compound; symmetry; functional; ΔEf [eV atom⁻¹]; lab value
CsTi3Bi5; P6/mmm; DFT-r2SCAN; -0.4; -
NaY2RuO6; P21/c; DFT-r2SCAN; -2.7; -
Bi3ScMo2O12; C2/c; DFT-r2SCAN; -2.1; -
Sc3AgO; I4/mcm; r²SCAN+rVV10; -1.5; -
epsilon-Lu2S3; -; PBE0; -2.2; -
RaSrDy4O8; Pmc21; PBE0; -3.4; -
ScInS3; Cmc21; HSE06+D3; -1.4; -
CeZrSb; I4/mmm; DFT-r2SCAN; -0.9; -
Zr3GaN; Cmcm; DFT-r2SCAN; -1.2; -
Ba4BiS2; Cmcm; DFT-r2SCAN; -1.8; -
CuAu-ordered Ga2AsP; P-4m2; DFT-r2SCAN; -0.5; -
AgBe2GaS4; I-42m; DFT-r2SCAN; -0.9; -
AgGaGeSe4; I-4; DFT-r2SCAN; -0.5; -
BaSrNBr; R-3m; DFT-HSE06; -1.3; -
CsAuTe; Pmma; rev-vdW-DF2; -0.7; -
ZrTaO4; P21/c; DFT-r2SCAN; -3.2; -
Y3Zr2Sb3; P4/mmm; DFT-r2SCAN; -1.0; -
BaCo2Si2O7; C2/c; r²SCAN+U; -2.6; -
dolomite (CaMg(CO3)2); -; DFT-r2SCAN; -2.3; formation enthalpy -2324.5 kJ/mol (dolomite, 298 K)
Fe23O25; P-1; r²SCAN+U; -1.5; -
ZrAl2; Cmmm; DFT-r2SCAN; -0.6; ZrAl2 (C14 Laves, MgZn2 type (hP12), P63/mmc): formation enthalpy -168.9 kJ/mol (298 K, solution calorimetry in liquid Al)
CrGeSbO6; P42nm; r²SCAN+U; -2.0; -
Sr3Al8; Immm; DFT-r2SCAN; -0.3; -
BaMn2As2; I4/mmm; DFT-r2SCAN; -1.0; -
BaPd2Ga; Pmmn; DFT-r2SCAN; -0.7; -
Ni3AlO6; P-3m1; r²SCAN+U; -1.5; -
Ba2SnSe2S2; Ama2; r²SCAN+rVV10; -1.7; -
Ag2SeO4; Fddd; r²SCAN+rVV10; -0.6; formation enthalpy -0.62288 eV/atom
BaSr4O5; R-3m; DFT-r2SCAN; -2.9; -
CuAsSe; Pmn21; DFT-r2SCAN; -0.1; -
Na2HgSnSe4; I-4; r²SCAN+rVV10; -0.7; -
Hf6C5; C2/m; r²SCAN+rVV10; -1.1; -